Computed values

When orthorhombic Nb2W3 in Fmmm (biaxially strained by -3% in the (001) plane) is calculated with GGA-PBEsol, the lattice constant a is 3.094 Å, the lattice constant b is 4.367 Å, the lattice constant c is 23.37 Å, the density is 15.51 g/cm³, the mean distance to the nearest neighbour is 2.676 Å and the shortest distance from W to its first shell of neighbours is 2.676 Å.

When CsH2PO4 in P21 (-2.4% biaxial strain in the (001) plane) is calculated with GGA-PBEsol, the lattice constant a is 4.757 Å, the lattice constant b is 6.116 Å, the lattice constant c is 8.001 Å, the density is 3.387 g/cm³, the mean distance to the nearest neighbour is 1.444 Å and the shortest distance from P to its first shell of neighbours is 1.517 Å. When CsH2PO4 (P21) is measured, a = 7.899, b = 6.294, c = 4.898 Å (100 K, on the paper's own axes). When unstrained CsH2PO4 (monoclinic, P21/m) is measured, the density is 3.2 g/cm³.

We ran GGA-PBEsol on rhombohedral Al2BaO6Sn in R32 (remark: doubtful: the gap is so narrow that the bands may be inverted) and found that its hole mass (harmonic mean over directions) is 1.112 m_e.

We ran CHGNet 0.3.0 (machine-learned potential) on V3RuCo2Si3 in Imm2 and found that its volume is 14.7 Å³/atom.

We ran GGA-PBEsol on trigonal Al2Cu in P-3m1 and found that its lowest optical phonon at the zone centre (negative if imaginary) is 159.1 cm⁻¹.

We ran GGA-PBEsol on monoclinic GeHfO8Si2 in C2/m and found that its density is 6.449 g/cm³, its mean distance to the nearest neighbour is 1.827 Å, its lattice constant a is 8.781 Å, its lattice constant b is 5.781 Å, its lattice constant c is 4.417 Å and its β of the conventional cell is 91.43 °.

We ran MACE-MPA-0 (machine-learned potential) on rhombohedral N4NbTi2V in R3m and found that its energy of formation is -1.38 eV/atom.

We ran PBE+U on rhombohedral BiLi4Ni3O8 in R-3m and found that its volume is 9.8 Å³/atom.

When hexagonal GaN6Sc5 in P-6m2 is calculated with rSCAN, the calculated band gap is 1.38 eV.

We ran LAK on La2FeAlO6 in Fm-3m (at 6 GPa) (remark: doubtful: the run may have ended in a false, metastable or unconverged electronic or spin state) and found that its density of states within about 0.2 eV of the Fermi level is 0.708 states/eV per atom, its spin polarisation near the Fermi level is -48.62 % and its largest spin moment on one atom is 2.238 μB.

When tetragonal CaO6PbZr2 in I-42m (constrained to the SrPbZr2O6 lattice) is calculated with RPBE, the hole mass (harmonic mean over directions) is 1.484 m_e.

When monoclinic Ba2BiO6Ta is calculated with HSE06@PBE, the calculated smallest direct gap is 3.742 eV. In the lab, Ba2BiO6Ta (R-3) shows a band gap of 3.2 eV (film, 40 nm, optical absorption).

We ran GGA-PBE on tetragonal GeHf2 in I4/mcm (biaxially strained by +1% in the (001) plane) (remark: doubtful) and found that its energy relative to the unstrained cell is 3.209 meV/atom.

When trigonal rubidium hexafluorohafnate (Rb2HfF6) in P-3m1 is calculated with GGA-PBE (remark: doubtful), the hole mass (harmonic mean over directions) is 8.314 m_e.

We ran GGA-PBE on rhombohedral iron(II) sulfide (FeS) in R-3m and found that its density of states within about 0.4 eV of the Fermi level is 0.652 states/eV per atom and its largest spin moment on one atom is 2.672 μB. Experimentally, FeS (hexagonal) has an ordered moment of 4 μB (for Fe, neutron diffraction).

When In2Ga3AlP6 in Cm is calculated with GFN1-xTB (tight binding), the shear modulus (Hill average) is 34.76 GPa and the Young's modulus (Hill average) is 89.78 GPa.

We ran GGA-PBE on rhombohedral AlB2N3 in R3 and found that its lowest optical phonon at the zone centre (negative if imaginary) is 256.0 cm⁻¹, its mean electronic relative permittivity is 4.766, its long-wavelength refractive index (mean over directions) is 2.183 and its birefringence (extraordinary less ordinary index) is 0.018.

We ran GGA-PBEsol on m-zirconia and found that its energy relative to the fluorite structure is -47.02 meV/atom.

When TiSi in Cmmm is calculated with RPBE, the volume is 14.9 Å³/atom.

We ran GGA-PBEsol on rhombohedral Ni4P3S5 in R3 and found that its volume is 13.7 Å³/atom.

We ran PBE+D3(BJ) on tetragonal CaHg2P2 in I4/mmm and found that its density is 7.498 g/cm³, its mean distance to the nearest neighbour is 2.633 Å, its lattice constant a is 4.101 Å, its lattice constant c is 13.25 Å and its mean distance from the P site to its first shell of neighbours is 2.138 Å.

We ran GGA-PBE on tetragonal gallium bismuthide (GaBi) in P4/nmm and found that its volume is 27.4 Å³/atom.

When monoclinic Hf2O8SiZr in P2 is calculated with MS2, the mean electron mass is 1.40 m_e.

We ran HSE03 on rhombohedral CIn2S in R3m and found that its calculated band gap is 0.33 eV.

When BaSrZr2O6 in Amm2 (+2.4% uniaxial strain along [001], other dimensions held) is calculated with r²SCAN, the calculated smallest direct gap is 4.029 eV.

When cubic Li2Y in Fd-3m is calculated with PET-OMat-S (machine-learned potential), the longitudinal speed of sound in a polycrystal is 3.642 km/s, the transverse speed of sound in a polycrystal is 1.770 km/s and the elastic Debye temperature is 206.0 K.

We ran MACE-MPA-0 (machine-learned potential) on rhombohedral AgCo2Cu3Sb2 in R3m and found that its lowest optical phonon at the zone centre (negative if imaginary) is 51.82 cm⁻¹.

We ran r²SCAN on WSiC2 in Cm (-2.4% biaxial strain in the (001) plane, other dimensions held) and found that its mean distance to the nearest neighbour is 1.879 Å, its shortest distance from Si to its first shell of neighbours is 1.812 Å and its longest distance from Si to its first shell of neighbours is 1.913 Å.

When orthorhombic ordered Cd0.5Zn0.5Se0.5S0.5 in Pmm2 (biaxially strained by -1% in the (001) plane) is calculated with MACE-MPA-0 (machine-learned potential), the energy relative to the unstrained cell is 0.840 meV/atom and the mean in-plane stress, positive in tension is -0.551 GPa.

When rutile-type silica (uniaxial strain ∥ [110]: -1.2%) is calculated with rSCAN, the calculated band gap is 6.14 eV. Measurements on unstrained SiO2 (P42/mnm) find an optical gap of 8.75 eV (single crystal, 290 K, optical absorption threshold).

We ran r²SCAN on rock-salt ZrC in Fm-3m and found that its density of states within about 0.2 eV of the Fermi level is 0.131 states/eV per atom, its shear modulus (Hill average) is 171.9 GPa, its Young's modulus (Hill average) is 413.2 GPa, its elastic constant C11 is 474.9 GPa, its elastic constant C12 is 108.7 GPa and its elastic constant C44 is 164.9 GPa. Measurements on ZrC (Fm-3m) find a shear modulus of 173 GPa (face-centred cubic), a Young's modulus of 402 GPa (nanoindentation), a C11 of 472 GPa (single crystal, 298 K, carbon-deficient, ZrC0.89 to ZrC0.94), a C12 of 98.7 GPa (rock salt, single crystal) and a C44 of 159.3 GPa (rock salt, single crystal).

We ran PBE+U on Ca8MnGe2O14 in Imm2 and found that its volume is 14.6 Å³/atom.